CuO [C2/c] by DFT-HSE06 → calculated band-gap energy 2.76 eV
ZrPtGe [F-43m] by DFT-HSE06 → calculated band-gap energy 1.58 eV
K<sub>4</sub>GeO<sub>3</sub>(NH<sub>2</sub>)<sub>2</sub> [P2<sub>1</sub>/c] by DFT-HSE06 → calculated band-gap energy 4.03 eV
CaInO(AsO4) [P21/c] by r2SCAN+U+rVV10 → calculated band-gap energy 3.26 eV
GeRu<sub>2</sub>O<sub>7</sub> [P2<sub>1</sub>/m] by r2SCAN+rVV10 → calculated band-gap energy 0.18 eV
LiCoPO4 [Pnma] by DFT-HSE06 → calculated band-gap energy 4.57 eV [observed: optical gap = 4.6 eV (powder, main absorption edge in diffuse reflectance)]
Y<sub>2</sub>AgNiO<sub>5</sub> [P3] by r2SCAN+U → calculated band-gap energy 0.00 eV
ReSi<sub>2</sub>O<sub>6</sub> [P-31m] by DFT-HSE06 → calculated band-gap energy 2.82 eV
Al<sub>2</sub>BiP [I-42d] by DFT-HSE06 → calculated band-gap energy 1.45 eV
PrScSiO<sub>5</sub> [P-1] by DFT-r2SCAN (remark: 4f levels left out) → calculated band-gap energy 5.02 eV
CaZrTa<sub>2</sub>O<sub>6</sub> [Pmmm] by r2SCANh → calculated band-gap energy 0.23 eV
ScC<sub>6</sub>N<sub>9</sub> [R32], spin-paired calculation by r2SCAN+rVV10 → calculated band-gap energy 3.53 eV
CsK<sub>2</sub>Si<sub>2</sub>NH<sub>4</sub>F<sub>20</sub> [P2<sub>1</sub>], start: r²SCAN by GW (G0W0 from r2SCAN) → calculated band-gap energy 10.55 eV
ScSbO<sub>4</sub> [Cmmm] by DD-r2SCANH with spin-orbit coupling → calculated band-gap energy 4.54 eV
CsMn2SbBr2 [P-42m] by DFT-r2SCAN → calculated band-gap energy 0.08 eV
P<sub>3</sub>O<sub>6</sub>F<sub>3</sub> [R3m] by DFT-HSE06 → calculated band-gap energy 7.60 eV
SiP<sub>2</sub>ON<sub>4</sub> [P2<sub>1</sub>], spin-paired calculation by r2SCAN+rVV10 → calculated band-gap energy 4.76 eV
VSiF<sub>7</sub> [Immm] by r2SCAN+U+rVV10 → calculated band-gap energy 1.44 eV
Zr<sub>4</sub>O [Cmce] by DFT-r2SCAN → calculated band-gap energy 0.00 eV
LiHfPtAl [F-43m] by HSEsol → calculated band-gap energy 1.88 eV
Cu5(BO3)Se [Pnma] by r2SCAN+rVV10 → calculated band-gap energy 0.22 eV
BaZn4 [I4/mmm], no spin by DFT-r2SCAN → calculated band-gap energy 0.00 eV
Ge<sub>2</sub>ON<sub>2</sub> [C2/m] by r2SCANh → calculated band-gap energy 2.30 eV
Li2MgTc2O6 [P21] by DFT-HSE06 → calculated band-gap energy 3.20 eV